| Compound | Symmetry | System | Theory | Result | measured |
|---|---|---|---|---|---|
| MnPSe3 | R-3 | - | r²SCAN | cohesive energy 3.36 eV per atom | - |
| Cs3Sb2Br9 | P-3m1 | on the r2SCAN+rVV10 structure | HSE06 with spin-orbit coupling | calculated band gap 2.24 eV | optical gap = 2.31 eV (layered vacancy-ordered perovskite, powder, UV-vis reflectance) |
| ZrSi2 | Cmcm | - | OFR2 | volume 16.6 Å³/atom | volume = 16.71 Å³/atom (diffraction) |
| sodium lutetium sulfide (NaLuS2) | R-3m | - | LAK | calculated least direct gap 3.96 eV | - |
| kagome Fe3Sn2 | - | - | r2SCAN+rVV10 | magnetic moment 1.44 μB/atom | net moment = 1.18 μB/atom (roughly, at 5 K) |
| β-ruthenium tetraphosphide | P-1 | - | rev-vdW-DF2 | lattice constant a 4.738 Å; lattice constant b 7.179 Å; lattice constant c 7.564 Å; cell angle α 111.10 degrees; cell angle β 90.38 degrees; cell angle γ 100.49 degrees | a = 4.713 Å (diffraction, on the paper's own axes) |
| Sr2Bi2O5 | Pnma | - | HSE06 | calculated least direct gap 3.33 eV | - |
| RuGa2 | Fddd | - | r2SCAN0 | calculated least direct gap 2.34 eV | - |